Simulation summary

Within HSE06, SiN [Pnnm] is found to have a calculated lowest direct band-gap energy E_dir of 3.394 eV, a VRH shear modulus G of 96.23 GPa, a Hill Young's modulus EH of 244.0 GPa, a Poisson's ratio νH in the Hill approximation of 0.268, a longitudinal sound velocity vl (polycrystalline) of 10.39 km s⁻¹ and a polycrystalline shear wave velocity of 5.850 km s⁻¹. Within evGW@r²SCAN, NbVO5 [P4/nmm] (-1% strain applied along the [001] axis) is found to have a calculated lowest direct band-gap energy E_dir of 4.010 eV. Zn4SSe2Te [Pmm2] (at 2 GPa) was studied in WC, where its calculated lowest direct band-gap energy E_dir equals 1.083 eV. Zn6STe5 [P3m1] (+3% (10-10) biaxial strain) was studied in LDA, where its calculated lowest direct band-gap energy E_dir equals 0.261 eV. rock-salt YN [Fm-3m] (+1.5% axial strain along [001] at fixed cross-section) was studied in HSE06, where its calculated lowest direct band-gap energy E_dir equals 1.553 eV, its strain energy equals 3.234 meV atom⁻¹ and its uniaxial stress (+ tensile, − compressive) equals 4.587 GPa. In the lab, unstrained YN (Fm-3m) shows a smallest direct gap of 1.45 eV (powder, optical absorption edge). Li2SrGeSe4 [I-42m] (at 2 GPa) was studied in LDA (VWN), where its calculated lowest direct band-gap energy E_dir equals 1.120 eV. MgCd2ZnSe4 [P-42m] was studied in HSE06, where its calculated lowest direct band-gap energy E_dir equals 2.123 eV and its harmonic mean of the directional hole effective masses equals 0.351 m_0. Bi4Sb2Se3 [P-3m1] was studied in HSE06+D3, where its calculated lowest direct band-gap energy E_dir equals 0.880 eV. Within DSH, Na4SeO5 [I4] is found to have a calculated lowest direct band-gap energy E_dir of 6.194 eV. Within r2SCAN, tetragonal Lu2Ge2O7 is found to have a calculated lowest direct band-gap energy E_dir of 4.413 eV. Within CAM-B3LYP, K2Ca2SbBi [P4mm] is found to have a calculated lowest direct band-gap energy E_dir of 4.318 eV. Ag2HgSiS3Te [Cm] (+1% (010) biaxial strain) was studied in r2SCAN, where its calculated lowest direct band-gap energy E_dir equals 0.691 eV. CuGa2PS2 [I-4m2] (+3% strain applied along the [001] axis) was studied in sX-LDA, where its calculated lowest direct band-gap energy E_dir equals 1.553 eV. Within GW (G0W0 from r²SCAN), Cd2Zn2Se3Te [C2] (-0.5% biaxial strain in the (001) plane) is found to have a calculated lowest direct band-gap energy E_dir of 1.751 eV. Within r²SCAN50, SiC [P3m1] (-2% (11-20) biaxial strain) is found to have a calculated lowest direct band-gap energy E_dir of 6.585 eV. In experiments on unstrained SiC (3C, F-43m), the smallest direct gap is 6.0 eV (298 K). B4P3As [P3m1] (+3.6% shear strain between [11-20] and [1-100]) was studied in HSE06, where its calculated lowest direct band-gap energy E_dir equals 2.874 eV. Within HSE06, PbNbNO2 [P4/mmm] (at 3 GPa) is found to have a calculated lowest direct band-gap energy E_dir of 0.573 eV. Within HSE06@PBE, Ga4Al3As7 [C2] (C2 order with 62% unlike pairs) is found to have a calculated lowest direct band-gap energy E_dir of 1.812 eV. Within RS-DDH, C16H10ZnN4O2 [P-1] (-2.4% strain applied along the [100] axis) is found to have a calculated lowest direct band-gap energy E_dir of 4.571 eV. Ge3Si [Pmma] was studied in HSE06, where its calculated lowest direct band-gap energy E_dir equals 1.202 eV. Cs2PtC6N6 [P-31m] was studied in sX-LDA, where its calculated lowest direct band-gap energy E_dir equals 6.896 eV. Within TASK, SiBi4Se7 [P-3m1] is found to have a calculated lowest direct band-gap energy E_dir of 0.998 eV. Within DD-RSH-CAM, rock-salt KBr [Fm-3m] (+1.5% strain applied along the [111] axis) is found to have a calculated lowest direct band-gap energy E_dir of 7.611 eV. As measured, unstrained KBr (Fm-3m) has an optical gap of 6.7 eV (lowest absorption peak). La2Nb2O7 [C2/m] was studied in HSE06 (remark: doubtful: a missing or small moment may come from starting with too little spin, or none), where its calculated lowest direct band-gap energy E_dir equals 0.703 eV.